First-principles data

rhombohedral Ga4AlP2As3 (11-20) surface (R3m), d_slab = 3.9 Å by DFT (r2SCAN) => electron affinity χ 3.6 eV
orthorhombic CaCl2 (Pnnm) by MACE-MPA-0 (machine-learned potential) (remark: doubtful) => volume 29 Å3/atom; vs expt.: volume = 28.09 Å³/atom (diffraction)
Sc2AlN3 (C2/c), (010) surface, 4.6 Å film by RPBE => work function Φ 3.1 eV
hexagonal TaP (11-20) surface (P-6m2), d_slab = 11.5 Å by DFT-PBEsol => surface formation energy 2.9 J/m^2
orthorhombic WMo2Si6 (001) surface (C222), d_slab = 6.6 Å by RPBE (remark: doubtful: it includes the strain energy of another functional's geometry) => surface formation energy 1.9 J/m^2
GeCrTe3, Cr-site Al (AlCr) in a sheet, 25% Al-doped by HSEsol => electron affinity χ 4.2 eV
tetragonal HfZr4N5 (I4/m), neutral missing N atom (VN) (next to 1 Hf and 5 Zr), vs. pure elements, 30 atoms/cell by MACE-MPA-0 (machine-learned potential) => energy of formation 3.1 eV
HfSSe (P3m1), sheet, 1 layer by r2SCAN+rVV10 (remark: doubtful) => electron affinity χ 4.9 eV
orthorhombic Cs2S3 (100) surface (Cmc21), d_slab = 11.4 Å by DFT (LDA) => IP 4.3 eV
triclinic HfWO4 (100) surface (P-1), d_slab = 15.0 Å by DFT (r2SCAN) (remark: doubtful: it includes the strain energy of another functional's geometry) => surface formation energy 2.0 J/m^2
Si2N2O (Cmc21), (010) surface, 11.1 Å film by PBE0@PBE => IP 7.9 eV
cubic antiperovskite Ca3GeO by PBEsol+D3 (remark: doubtful) => polycrystalline longitudinal elastic wave velocity v_l 6.438 km s⁻¹, shear sound speed (polycrystalline) 4.050 km s⁻¹, Debye temperature derived from elastic moduli 488.4 K
D022 VAl3, neutral Al antisite on the vanadium site (Al_{V}), 36-atom host supercell by DFT-PBE => mean density of states in a window of roughly ±0.4 eV centred on E_F 0.377 states/eV per atom
HfZrS4 (C2/m) by PBE+D3(BJ) => theoretical smallest direct gap 0.729 eV
tetragonal HfSnO4 (100) surface (P-421m), d_slab = 4.8 Å by HSE06@PBE => theoretical bandgap 3.9 eV
rhombohedral In2TeSe (R3m), atomically thin sheet, 3-layer slab by PBE+D3(BJ) (remark: doubtful) => electron affinity χ 4.4 eV